DFT-r2SCAN run on Ta2Se3 (P21/m) finished: V/N = 20.3 Å³ per atom
PET-MAD-S 1.6 (machine-learned potential) run on MgRbP (P4/nmm) finished: V/N = 26.8 Å³ per atom
DFT-HSE06 run on AgSnSr₂N (P4/mmm) finished: V/N = 24.8 Å³ per atom
SevenNet-l3i5 (machine-learned potential) run on RuCr₃ (Immm) finished: V/N = 12.4 Å³ per atom
SG4 run on rutile WO2 (P42/mnm) finished: V/N = 11.0 Å³ per atom; vs expt.: WO2 (P21/c): volume 11.09 Å³/atom (diffraction)
PET-OMat-S (machine-learned potential) run on Al₃GaCo₄ (Pmmm) finished: V/N = 11.7 Å³ per atom
PET-OMAD-S (machine-learned potential) run on Au₅La (P4/mmm) finished: V/N = 19.8 Å³ per atom
DFT-PBEsol run on Rb2Li2Cd2Se3S (C2) finished: V/N = 25.5 Å³ per atom
DFT-r2SCAN run on CdZnSrF₆ (P312) finished: V/N = 15.4 Å³ per atom
DFT-r2SCAN run on SnHgAgCuS₄ (I4̄) finished: V/N = 22.9 Å³ per atom
HSE06+D3(BJ) run on ZrTeS₄ (P2/m) finished: V/N = 22.3 Å³ per atom
PET-OMat-S (machine-learned potential) run on rutile ruthenium dioxide, (001) in-plane biaxial strain of -0.75% finished: V/N = 10.5 Å³ per atom; vs expt.: unstrained RuO2 (P42/mnm): volume 10.45 Å³/atom (diffraction)